In the lab, CO2 (Pa-3) at ambient pressure shows a volume of 14.82 Å³/atom (150 K, diffraction). Calculations on CO2 (P6_222, #180) (under an applied pressure of 6 GPa) with r2SCAN meta-GGA yield an atomic volume of 7.8 Å3/atom.

Calculations on sodium lithium bismuth sulfide (NaLi2Bi3S6) (C2/m, #12) with PBE+D4 yield an atomic volume of 21.9 Å3/atom.

With PBE+D3(BJ), we obtain for ordered In0.5Ga0.5AlSe3 (Pm, #6) an electron effective mass m* of 0.21 mₑ.

With DFT (PBEsol), we obtain for ordered Zn2Ge0.5Si0.5O4 (I-4, #82) an atomic volume of 11.7 Å3/atom.

Calculations on Co4Pd3Ni intermetallic (Amm2, #38) (-3% (001) biaxial strain) with PET-OMat-S (machine-learned potential) yield an atomic volume of 12.3 Å3/atom.

Calculations on tantalum niobium oxide (TaNbO5) (P2_1/m, #11) (uniaxial [010] strain of +2.4%) with DFT (PBE) (remark: doubtful) yield a hole conductivity effective mass (directional harmonic mean) of 2.345 mₑ.

Calculations on In3AlP2Sb2 (R3m) with SevenNet-l3i5+D3(BJ) (machine-learned potential) yield an elastic constant C44 of 15.29 GPa, a Voigt-Reuss-Hill Poisson ratio ν_VRH of 0.338, an empirical-model Hv of 2.839 GPa, a longitudinal wave velocity of the polycrystalline aggregate of 3.940 km s⁻¹, a polycrystalline transverse sound velocity of 1.950 km s⁻¹ and a Debye temperature ΘD from the average sound velocity of 213.6 K.

Experiment gives Mg0.4Zn0.6O (alloy, wurtzite, P63mc) an optical gap of 4.35 eV (film, 298 K, approximate, excitonic absorption edge, barrier layers, optical transmittance). Calculations on ordered Mg0.4Zn0.6O (Immm, #71) (under an applied pressure of 4 GPa) with optB88-vdW yield a computed bandgap energy of 0.65 eV.

With DFT (PBEsol), we obtain for scandium yttrium aluminum oxide (ScY2AlO6) (P-6m2, #187) an atomic volume of 12.5 Å3/atom.

With r2SCAN meta-GGA, we obtain for TaNbO4 (Pmmm) a longest O bond length in the first coordination shell of 2.098 angstrom.

In the lab, Cs2LiVO4 (Cmc21) shows a = 6.105, b = 12.226, c = 8.155 Å (on the paper's own axes). With DFT (PBEsol), we obtain for Cs2LiVO4 (Cmc21) (-2% biaxial strain in the (001) plane) a lattice constant a of 5.879 angstrom, a unit-cell parameter b of 11.88 angstrom, a cell length c of 8.231 angstrom, a D_calc of 4.479 g/cm^3, a mean NN distance of 2.062 angstrom and a shortest bond length from Li to its first coordination sphere of 1.888 angstrom.

Calculations on MoSSe (Cm) with PBE+D3(BJ) yield a computed minimum direct energy gap of 1.149 eV.